{"compound": "scandium oxide", "space_group": "R-3c, No. 167", "method": "DFT-PBE", "remark": "doubtful", "directionally averaged hole effective mass (harmonic mean) [m_e]": 1.408}
{"compound": "VRuNb2O8", "space_group": "Immm, No. 71", "system": "+1% biaxial strain in the (001) plane", "method": "DFT-PBEsol", "remark": "doubtful", "magnetization M [μB/atom]": 0.05}
{"compound": "Mn2Cu3In", "space_group": "Cmc2_1, No. 36", "method": "DFT-PBE", "E_form [eV per atom]": 0.17}
{"compound": "InGaAl2O6", "space_group": "Cm", "method": "MACE-MPA-0 (machine-learned potential)", "B_0 [GPa]": 152}
{"compound": "ordered Sc0.6Al0.4N", "space_group": "R-3m, No. 166", "system": "+1.5% uniaxial strain along [11-20], other dimensions held", "method": "DFT-PBE", "average nearest-neighbour interatomic distance [Å]": 2.153, "min. N–1NN distance [Å]": 2.105, "distance from nitrogen to the furthest atom in its first coordination sphere [Å]": 2.235}
{"compound": "ferroelectric LiTaO3", "space_group": "R3c", "system": "+2% uniaxial strain along [11-20], other dimensions held", "method": "DFT-PBEsol", "strain-induced change in total energy [meV atom⁻¹]": 2.659, "σ (uniaxial, tension positive) [GPa]": 4.517}
{"compound": "ordered PbS0.5Te0.5", "space_group": "Pmmn, No. 59", "method": "DFT-PBEsol", "a [Å]": 4.343, "length of lattice vector b [Å]": 6.230, "c-axis lattice parameter [Å]": 8.733, "mass density [g/cm³]": 8.070, "average nearest-neighbour interatomic distance [Å]": 2.995}
{"compound": "LaCuTi2O6", "space_group": "P4/mmm, No. 123", "method": "DFT (LDA)", "lowest optical-branch frequency at the BZ center (negative for an imaginary mode) [cm⁻¹]": -132.1}
{"compound": "zinc-blende AlAs", "space_group": "F-43m", "measured": "melting point = 1700 °C (sphalerite)", "method": "DFT-r2SCAN", "directionally averaged hole effective mass (harmonic mean) [m_e]": 0.267, "temperature of fusion (T_fus) [K]": 1952}
{"compound": "ordered Ba0.5Sr0.5TaO3", "space_group": "P4/mmm, No. 123", "method": "DFT-PBEsol", "E_form [eV per atom]": -2.99}
{"compound": "tetragonal calcium chloride", "system": "at 1.5 GPa", "method": "DFT-PBEsol", "effective mass of electrons [m_e]": 0.88}
{"compound": "SnGeSSe", "space_group": "Pm", "system": "+2% biaxial strain in the (001) plane", "method": "rev-vdW-DF2", "directionally averaged hole effective mass (harmonic mean) [m_e]": 0.402, "strain-induced change in total energy [meV atom⁻¹]": 4.417, "mean in-plane stress σ_∥ (positive = tensile) [GPa]": 1.453}
{"compound": "KLi2AuO2", "space_group": "Imm2", "method": "DFT-PBE", "effective mass of electrons [m_e]": 0.36}
{"compound": "orthorhombic sodium hydroxide", "system": "-3% uniaxial strain along [010]", "measured": "NaOH (Cmcm): b = 11.378 Å (294 K, X-ray diffraction, on the paper's own axes)", "method": "DFT-PBE", "remark": "doubtful", "length of lattice vector b [Å]": 11.12}
{"compound": "paraelectric SbSI", "space_group": "Pnma", "system": "+2.4% uniaxial strain along [010]", "measured": "unstrained SbSI (Pnma): volume = 29.49 Å³/atom (diffraction)", "method": "DFT (LDA)", "average volume per atom [Å³ per atom]": 27.8}
{"compound": "Pt3Ge2", "space_group": "Cmcm", "system": "+2.4% uniaxial strain along [010], other dimensions held", "method": "SevenNet-0 (machine-learned potential)", "strain-induced change in total energy [meV atom⁻¹]": 6.060, "σ (uniaxial, tension positive) [GPa]": 4.683}
{"compound": "ordered W0.5Mo0.5SSe", "space_group": "P3m1, No. 156", "system": "+2% biaxial strain in the (0001) plane", "method": "PBE+D3(BJ)", "perpendicular strain ε_⊥ along the (0001) normal [%]": -0.696}
{"compound": "PtNi3Si4", "space_group": "Pm, No. 6", "method": "DFT-r2SCAN", "remark": "doubtful: it includes the strain energy of another functional's geometry", "E_form [eV per atom]": -0.52}
{"compound": "InGaAl2N4", "space_group": "Cm", "system": "+4.5% uniaxial strain along [001]", "method": "PBE+D4", "strain-induced change in total energy [meV atom⁻¹]": 18.94, "σ (uniaxial, tension positive) [GPa]": 11.23}
{"compound": "Hf2CoNi2Si4", "space_group": "Imm2, No. 44", "method": "SCAN", "average volume per atom [Å³ per atom]": 15.0}
{"compound": "LuH2Cl", "space_group": "P6/mmm, No. 191", "method": "DFT-r2SCAN", "remark": "doubtful: the gap is so narrow that the bands may be inverted", "effective mass of electrons [m_e]": 0.57}
{"compound": "delta′-dititanium nitride", "space_group": "I4_1/amd, No. 141", "method": "DFT-r2SCAN", "D(E) averaged from about 0.2 eV below to about 0.2 eV above E_F [states/eV per atom]": 0.410}
{"compound": "PdSbI", "space_group": "Pca2_1, No. 29", "system": "-1.5% biaxial strain in the (001) plane", "method": "rev-vdW-DF2", "D(E) averaged from about 0.4 eV below to about 0.4 eV above E_F [states/eV per atom]": 0.548, "strain-induced change in total energy [meV atom⁻¹]": 2.377, "mean in-plane stress σ_∥ (positive = tensile) [GPa]": -1.086}
{"compound": "NbW3AlN5", "space_group": "P3m1, No. 156", "method": "MACE-MPA-0 (machine-learned potential)", "remark": "without LO-TO splitting", "highest-frequency Γ mode without LO–TO splitting [cm⁻¹]": 646}